DFT results

Q: What does MACE-MPA-0 (machine-learned potential) give for BaAl2Ga2O7 (P63/m)?
A: The c<sub>44</sub> is 67.24 GPa, the highest Γ-point phonon frequency of the simulation cell is 859.4 cm^-1, the ΔE<sub>mix</sub> vs. P63/m BaGa<sub>4</sub>O<sub>7</sub> and P63/m BaAl<sub>4</sub>O<sub>7</sub> is 20.25 meV per atom, the Poisson's ratio (Voigt–Reuss–Hill average) is 0.293, the longitudinal wave velocity of the polycrystalline aggregate is 6.891 km s⁻¹ and the transverse wave speed c<sub>T</sub> in a polycrystalline solid is 3.731 km s⁻¹.

Q: What does MACE-MPA-0 (machine-learned potential) give for Mg2Hf2Pt3 (R-3m)?
A: The c<sub>44</sub> is 39.96 GPa, the Poisson's ratio (Voigt–Reuss–Hill average) is 0.334, the longitudinal wave velocity of the polycrystalline aggregate is 3.630 km s⁻¹, the transverse wave speed c<sub>T</sub> in a polycrystalline solid is 1.814 km s⁻¹ and the Debye temperature derived from elastic moduli is 226.2 K.

Q: What does vdW-DF3-opt1 give for cubic RbVN<sub>2</sub> (Fd-3m)?
A: The c<sub>44</sub> is 52.26 GPa and the Poisson's ratio (Voigt–Reuss–Hill average) is 0.351.

Q: What does PET-OMat-S (machine-learned potential) give for hexagonal ScCu<sub>2</sub>Al<sub>3</sub> (P6/mmm)?
A: The c<sub>44</sub> is 72.00 GPa and the Poisson's ratio (Voigt–Reuss–Hill average) is 0.221.

Task: estimate the PET-OMAD-S (machine-learned potential) result for tetragonal TiTaWAl (P4mm).
Answer: c<sub>44</sub> 86.57 GPa, Poisson's ratio (Voigt–Reuss–Hill average) 0.301, longitudinal wave velocity of the polycrystalline aggregate 4.847 km s⁻¹, transverse wave speed c<sub>T</sub> in a polycrystalline solid 2.584 km s⁻¹ and Debye temperature derived from elastic moduli 339.9 K

Task: estimate the MACE-MPA-0 (machine-learned potential) result for CsNaCd2Sb2 (P-3m1).
Answer: c<sub>44</sub> 12.18 GPa, Poisson's ratio (Voigt–Reuss–Hill average) 0.280, longitudinal wave velocity of the polycrystalline aggregate 2.780 km s⁻¹, transverse wave speed c<sub>T</sub> in a polycrystalline solid 1.537 km s⁻¹ and Debye temperature derived from elastic moduli 158.2 K

Task: estimate the PET-OMat-S (machine-learned potential) result for rhombohedral YTi<sub>6</sub>Sn<sub>4</sub> (R-3m).
Answer: c<sub>44</sub> 38.27 GPa, Poisson's ratio (Voigt–Reuss–Hill average) 0.323, longitudinal wave velocity of the polycrystalline aggregate 4.782 km s⁻¹, transverse wave speed c<sub>T</sub> in a polycrystalline solid 2.447 km s⁻¹ and Debye temperature derived from elastic moduli 300.5 K

In the lab, InTe (I4/mcm) shows a Debye temperature of 169 K (single crystal, calorimetric, T^3 term of the specific heat).
Q: What does PBEsol give for tetragonal InTe?
A: The c<sub>44</sub> is 18.36 GPa, the Poisson's ratio (Voigt–Reuss–Hill average) is 0.236, the longitudinal wave velocity of the polycrystalline aggregate is 2.777 km s⁻¹, the transverse wave speed c<sub>T</sub> in a polycrystalline solid is 1.631 km s⁻¹ and the Debye temperature derived from elastic moduli is 172.3 K.

Q: What does MACE-MPA-0 (machine-learned potential) give for Ti3Au5 (P4/mmm)?
A: The c<sub>44</sub> is 69.04 GPa and the Poisson's ratio (Voigt–Reuss–Hill average) is 0.383.

Experiment gives MnPtSn (F-43m) an ordered moment of 3.52 μB (cubic half-Heusler, for Mn, 2 K, powder neutron diffraction).
Q: What does r2SCAN give for half-Heusler MnPtSn (F-43m)?
A: The c<sub>44</sub> is 34.98 GPa, the maximum site-projected spin moment is 4.133 Bohr magnetons, the Poisson's ratio (Voigt–Reuss–Hill average) is 0.377, the longitudinal wave velocity of the polycrystalline aggregate is 3.948 km s⁻¹, the transverse wave speed c<sub>T</sub> in a polycrystalline solid is 1.756 km s⁻¹ and the Debye temperature derived from elastic moduli is 217.7 K.

Q: What does PET-OMAD-S (machine-learned potential) give for tetragonal Ti<sub>3</sub>WRu<sub>2</sub> (P4/mmm)?
A: The c<sub>44</sub> is 66.33 GPa, the Poisson's ratio (Voigt–Reuss–Hill average) is 0.328, the longitudinal wave velocity of the polycrystalline aggregate is 5.470 km s⁻¹, the transverse wave speed c<sub>T</sub> in a polycrystalline solid is 2.766 km s⁻¹ and the Debye temperature derived from elastic moduli is 378.0 K.

Q: What does HSE06 give for tetragonal CsK<sub>2</sub>Br<sub>3</sub> (I4/mmm)?
A: The c<sub>44</sub> is 4.27 GPa, the Poisson's ratio (Voigt–Reuss–Hill average) is 0.279, the longitudinal wave velocity of the polycrystalline aggregate is 2.665 km s⁻¹, the transverse wave speed c<sub>T</sub> in a polycrystalline solid is 1.476 km s⁻¹ and the Debye temperature derived from elastic moduli is 140.9 K.

Q: What does PET-OMat-S (machine-learned potential) give for tetragonal Pd<sub>8</sub>Cu (I4/mmm)?
A: The c<sub>44</sub> is 68.56 GPa, the Poisson's ratio (Voigt–Reuss–Hill average) is 0.381, the longitudinal wave velocity of the polycrystalline aggregate is 4.332 km s⁻¹, the transverse wave speed c<sub>T</sub> in a polycrystalline solid is 1.897 km s⁻¹ and the Debye temperature derived from elastic moduli is 258.8 K.

Task: estimate the MACE-MPA-0 (machine-learned potential) result for rhombohedral La<sub>2</sub>PbSnO<sub>6</sub> (R3).
Answer: c<sub>44</sub> 37.04 GPa, Poisson's ratio (Voigt–Reuss–Hill average) 0.354, longitudinal wave velocity of the polycrystalline aggregate 4.554 km s⁻¹, transverse wave speed c<sub>T</sub> in a polycrystalline solid 2.168 km s⁻¹ and Debye temperature derived from elastic moduli 284.0 K

Q: What does r2SCAN give for tetragonal Zr<sub>4</sub>FeCu<sub>3</sub> (P4/mmm) (remark: doubtful)?
A: The c<sub>44</sub> is 36.59 GPa, the Poisson's ratio (Voigt–Reuss–Hill average) is 0.361, the longitudinal wave velocity of the polycrystalline aggregate is 4.842 km s⁻¹, the transverse wave speed c<sub>T</sub> in a polycrystalline solid is 2.257 km s⁻¹ and the Debye temperature derived from elastic moduli is 293.4 K.

Task: estimate the PBEsol result for rhombohedral MnNiF<sub>6</sub> (R-3).
Answer: c<sub>44</sub> 58.32 GPa, maximum site-projected spin moment 2.582 Bohr magnetons, Poisson's ratio (Voigt–Reuss–Hill average) 0.108, longitudinal wave velocity of the polycrystalline aggregate 4.652 km s⁻¹, transverse wave speed c<sub>T</sub> in a polycrystalline solid 3.083 km s⁻¹ and Debye temperature derived from elastic moduli 444.4 K